Formula, Symmetry, Case, Functional, Remark, Mean atomic volume [Å³/atom], measured
ordered W0.5Mo0.5SSe, Cm, -, PET-MAD-S 1.6+D3(BJ) (machine-learned potential), -, 19, -
fluorite-type nickel disilicide, -, -, LDA, -, 13, volume = 13.17 Å³/atom (diffraction)
CsSnClI2, P4/mmm, at 4 GPa, PET-OMAD-S (machine-learned potential), -, 36, -
Fe5Co4Ni, Cmmm, +0.8% biaxial strain in the (001) plane, PET-OMat-S (machine-learned potential), -, 12, -
gamma-alane, -, -, vdW-DF, -, 10, "volume = 9.52 Å³/atom (293 K, diffraction)"
ordered GaTe0.5Se0.5, R3m, -, MACE-MPA-0+D3(BJ) (machine-learned potential), -, 27, -
Hf3Co3Ge2Si, P-6, -, PBEsol, -, 14, -
SiSn, P63mc, -, PBE, -, 28, -
ScGe2SbTe5, P3m1, +3.6% uniaxial strain along [11-20], rev-vdW-DF2, -, 30, -
γ''-iron mononitride, -, -, PBEsol, -, 9, volume = 9.99 Å³/atom (diffraction)
CaCoNiP2, I-4m2, uniaxial [001] strain of +1.2%, PBEsol, -, 14, -
Mn3S2Se, I-4m2, (001) in-plane biaxial strain of -1.2%, PET-OMat-S (machine-learned potential), not the ground state, 23, -